We ran r²SCAN+D4 on zircon-type LuPO$_{4}$ and found that its formation energy per atom is -3.31 eV/atom. Experimentally, it has a formation enthalpy of -1956 kJ/mol (powder, 298.15 K, oxide-melt solution calorimetry).
We ran r2SCAN meta-GGA on B1 AgBr (remark: of the electrons alone, at long wavelengths) and found that its refractive index (RI) is 2.29 and its refractive index anisotropy (Δn) is 0.000. In experiments on it, the refractive index is 2.252 (bromargyrite, at 589 nm).
When fluorite-type LuH$_{2}$ is calculated with r²SCAN+rVV10, the energy of cohesion is 3.87 eV/atom.
When Co$_{2}$Na$_{7}$O$_{6}$ in C2/c, monoclinic is calculated with revPBE+D3, the lattice constant a is 14.562 Å, the cell parameter along the b axis is 5.713 Å, the lattice parameter c is 10.511 Å and the β is 106.30 °.
We ran B3LYP on orthorhombic BaBr2 in Pnma (on the r2SCAN+rVV10 structure) and found that its calculated bandgap energy is 5.77 eV.
We ran vdW-DF3-opt2 on half-Heusler MnPtSn in F-43m and found that its formation energy per atom is -0.27 eV/atom.
We ran r²SCAN0 on GaTb$_{4}$SbS$_{9}$ in Aea2, orthorhombic (structure relaxed at the r²SCAN level) (remark: 4f levels left out) and found that its calculated smallest direct gap is 4.08 eV. In experiments on it, the band gap is 2.44 eV (orthorhombic).
We ran vdW-DF3-opt2 on Cu$_{3}$Ba$_{2}$O$_{4}$Cl$_{2}$ in I4/mmm, tetragonal and found that its lattice constant a is 5.524 Å and its lattice parameter c is 13.807 Å. Experimentally, Cu3Ba2O4Cl2 (I4/mmm) has a = 5.514, c = 13.824 Å (polycrystal, 298 K, XRD Rietveld refinement).
When BiAgP$_{2}$Se$_{6}$ in R$\bar{3}$, rhombohedral is calculated with r²SCANh, the calculated smallest direct gap is 2.34 eV. Experiment gives it a smallest direct gap of 1.67 eV (at 20 K, by thermoreflectance, on a thin flake).
We ran SCAN on Ga$_{5}$Y$_{3}$O$_{12}$ in Ia$\bar{3}$d, cubic and found that its formation energy per atom is -2.81 eV/atom.
We ran rVV10 on MgAgAs-type PdErSb and found that its isotropic shear modulus is 40.7 GPa, its E$_{iso}$ is 106 GPa, its isotropic Poisson's ratio is 0.301, its elastic constant C$_{11}$ is 135 GPa, its elastic constant C$_{12}$ is 65.4 GPa and its elastic constant C$_{13}$ is 65.4 GPa. When it is measured, the Young's modulus is 123 GPa (half-Heusler, polycrystal, PEM).
We ran DFT (PBEsol) on filled skutterudite Ru$_{4}$LaSb$_{12}$ and found that its volume per atom is 23.4 Å3/atom.
When Rh$_{2}$S$_{3}$ in Pbcn, orthorhombic is calculated with r²SCANh, the lattice constant a is 8.483 Å, the cell parameter along the b axis is 5.984 Å and the lattice parameter c is 6.149 Å. As measured, Rh2S3 (Pbcn) has a = 8.462, b = 5.985, c = 6.138 Å (diffraction, on the paper's own axes).
We ran r²SCAN0 on alpha-FeLiPO$_{4}$ and found that its spin moment at the Fe site is 3.49 μB. Experimentally, it has an ordered moment of 3.93 μB (olivine, single crystal, for Fe, 10 K, single-crystal neutron diffraction).
When TlAsSe2 in P21/c is calculated with OFR2, the volume per atom is 27.0 Å3/atom. When it is measured, the volume is 27.29 Å³/atom (293 K, diffraction).
We ran DFT (PBEsol) on EuKSiS$_{4}$ in P2$_{1}$, monoclinic and found that its lattice constant a is 6.460 Å, its cell parameter along the b axis is 6.489 Å, its lattice parameter c is 8.636 Å and its β is 107.81 °.
When CrAs in Pnma, orthorhombic is calculated with PBE0, the formation energy per atom is -0.41 eV/atom.
When inverse perovskite BaLiF$_{3}$ is calculated with revPBE+D3, the total (electronic + ionic) dielectric constant is 17.3. As measured, it has a static permittivity of 11.71 (cubic).
When TiCu$_{3}$LiS$_{4}$ in P$\bar{4}$3m, cubic is calculated with rev-vdW-DF2, the formation energy per atom is -0.88 eV/atom.
When ZrSeS in P3m1, trigonal is calculated with HSE06 hybrid DFT, the calculated bandgap energy is 1.44 eV. Experiment gives ZrSeS (P-3m1) a band gap of 1.46 eV (single crystal, n-type, approximate).
We ran revPBE on A15 V3Si in Pm-3n and found that its isotropic shear modulus is 51.0 GPa, its E$_{iso}$ is 140 GPa, its isotropic Poisson's ratio is 0.376, its elastic constant C$_{11}$ is 236 GPa, its elastic constant C$_{12}$ is 165 GPa and its elastic constant C$_{13}$ is 165 GPa. When it is measured, the Young's modulus is 213 GPa (ultrasonic), the Poisson's ratio is 0.298, the C11 is 233.6 GPa (single crystal, 77 K, ultrasonic) and the C12 is 151 GPa (A15, single crystal, 77 K).
We ran r²SCAN0 on rock-salt LaSb and found that its volume per atom is 35.2 Å3/atom. Measurements on it find a volume of 33.93 Å³/atom (diffraction).
We ran r²SCANh on haydeeite (Cu$_{3}$MgO$_{6}$H$_{6}$Cl$_{2}$) and found that its calculated bandgap energy is 2.91 eV.
When Cd2SnO4 in Pbam is calculated with HSE06, corrected for spin-orbit coupling, the formation energy per atom is -1.34 eV/atom.
When cadmoselite (CdSe) is calculated with BEEF-vdW, the volume per atom is 30.5 Å3/atom. Measurements on CdSe (P63mc) find a volume of 28.05 Å³/atom (diffraction).
We ran revPBE+D3 on AlB2-type YSi$_{2}$ and found that its volume per atom is 18.1 Å3/atom. In experiments on it, the volume is 17.71 Å³/atom (diffraction).
When Cu$_{2}$SrO$_{2}$ in I4$_{1}$/amd, tetragonal is calculated with HSE06+D3, the lattice constant a is 5.348 Å and the lattice parameter c is 9.794 Å. Experiment gives Cu2SrO2 (I41/amd) a = 5.48, c = 9.82 Å.
When Sn$_{2}$Mn in I4/mcm, tetragonal is calculated with PBE+D3, the formation energy per atom is -0.05 eV/atom. Measurements on it find a formation enthalpy of -27.4 kJ/mol (tetragonal, 298 K).
We ran r²SCAN0 on Fe$_{2}$MgO$_{4}$ in Imma, orthorhombic (r2SCAN+U relaxed structure) and found that its calculated bandgap energy is 4.20 eV.
When rhombohedral S is calculated with BEEF-vdW, the lattice constant a is 11.420 Å and the lattice parameter c is 4.742 Å. Experimentally, it has a = 10.818, c = 4.28 Å (rhombohedral, S6 rings, 298 K, X-ray diffraction).
When orthorhombic YF3 in Pnma is calculated with r2SCAN meta-GGA, the energy of cohesion is 6.18 eV/atom. In the lab, it shows a cohesive energy of 6.14 eV per atom (heats of formation).
We ran r²SCAN+rVV10 on FeCuSe$_{2}$ in P$\bar{4}$2m, tetragonal and found that its spin moment at the Fe site is 3.25 μB.